C5H3AgO3 (P21/c): calculated and measured properties

Volume: calculated: r2SCAN+rVV10 10.26 Å³/atom | measured: 10.87 Å³/atom (293 K, diffraction)